| crystal | symmetry | system | functional | remark | result | measured |
|---|---|---|---|---|---|---|
| RbFeAsO4 | Pna21 | - | PBE+U | - | volume per atom 18.2 Å^3/atom | - |
| Zr4Fe6AlSb | P-3m1, No. 164 | treated as non-magnetic | LAK | - | electronic density of states near the Fermi level (within about 0.4 eV) 1.395 states/eV per atom | - |
| Ti2VCu3 | P3m1, No. 156 | - | r2SCAN+SOC | - | electronic density of states near the Fermi level (within about 0.2 eV) 0.818 states/eV per atom | - |
| Ge2BiSb3Te8 | - | sheet, ε_biax = +2.25% in plane | PBE | doubtful | valence band maximum below the vacuum level 4.70 eV | - |
| PtNiGe | I-4m2, No. 119 | - | PBE | - | theoretical band gap 0.00 eV | - |
| stannite Cu2CdSnSe4 | I-42m | -2.4% biaxial strain in the (001) plane | PBEsol | - | unit cell dimension a 5.665 Å; lattice parameter c 11.77 Å; volumetric mass density 5.930 g/cm³; mean NN distance 2.433 Å; minimum distance from Cu to its nearest neighbors 2.377 Å; distance from copper to the furthest atom in its first coordination sphere 2.377 Å | unstrained Cu2CdSnSe4 (stannite, I-42m): a = 5.831, c = 11.394 Å (300 K), density 5.77 g/cm³ (298 K) |
| Nb3VSe6 | P6_322, No. 182 | - | PET-OMat-S (machine-learned potential) | - | volume per atom 20.4 Å^3/atom | - |
| galena (lead sulfide) | Fm-3m, No. 225 | under uniaxial strain of +1.2% in the [001] direction | GW (G0W0@PBE) | - | theoretical band gap 0.64 eV | unstrained PbS (Fm-3m): band gap 0.41 eV (powder, diffuse reflectance) |
| LiAg3Cl4 | C2/m, No. 12 | (001) in-plane biaxial strain of +3% | PBE+D3(BJ) | doubtful: the differences between the cells may be largely numerical noise or rounding | orientationally averaged effective hole mass (harmonic average) 1.010 m_0 | - |
| hP12-tungsten diboride | P6_3/mmc, No. 194 | (10-10) in-plane biaxial strain of -1.6% | LDA | - | volume per atom 8.7 Å^3/atom | unstrained WB2 (P63/mmc): volume 8.91 Å³/atom (diffraction) |
| WSiC2 | R3m, No. 160 | - | PBE | - | electronic density of states near the Fermi level (within about 0.2 eV) 0.405 states/eV per atom; ⟨vF⟩ 3.353 10⁵ m/s | - |
| Ni4CuIn5 | P4/m, No. 83 | - | SevenNet-0 (machine-learned potential) | - | ΔHf -0.09 eV atom⁻¹ | - |